DFT results

formula  symmetry  theory  remark  result  lab value
Co2SiO4  Fd-3m  r²SCAN  -  cell volume per atom 9.6 Å^3/atom  Co2SiO4 (Pnma): volume = 10.62 Å³/atom (diffraction)
Lu7Pt3  P63mc  r²SCAN  -  largest atom-resolved magnetic moment 0.15 μ_B; saturation magnetisation μ_0M_s 0.08 T; magnitude of the spin polarization at the Fermi level 35 %  -
PbMg11Zn24O36  Fmm2  r2SCANh  -  calculated energy gap including spin-orbit interaction 2.10 eV; density 5.07 g cm⁻³; energy above the lowest-energy combination of other phases 66 meV atom⁻¹  -
ordered Sr0.2Ca0.8O  C2/m  r²SCAN  -  density 3.77 g cm⁻³; energy above the lowest-energy combination of other phases 20 meV atom⁻¹; cohesive energy E_c 5.58 eV atom⁻¹  -
UNi6Ge4  P-6m2  r²SCAN  -  calculated band-gap energy 0.00 eV  -
CrIr5  Cmmm  r²SCAN  -  G-modulus 221 GPa; tensile modulus 541 GPa  -
Tb2FeCo3  R-3m  r²SCAN  4f moments left out  largest atom-resolved magnetic moment 2.64 μ_B; saturation magnetisation μ_0M_s 0.62 T; magnitude of the spin polarization at the Fermi level 57 %; ferromagnetic stabilization energy relative to the lowest competing magnetic order 51 meV per magnetic atom  -
AuW7Se16  Cm  r2SCAN+rVV10  -  cell volume per atom 21.3 Å^3/atom  -
Y2Hf2N3(20-1) surface  C2/m  r²SCAN  -  surface energy σ 1.91 J m-2  -
Li3MgAg6  P2_1/m  r²SCAN  -  net magnetic moment μ 0.00 Bohr magnetons per atom  -
δ-WC  -  PBEsol  -  net magnetic moment μ 0.00 Bohr magnetons per atom  -
Rh2IrTe6  C2/m  r²SCAN  -  bulk modulus B 89 GPa  -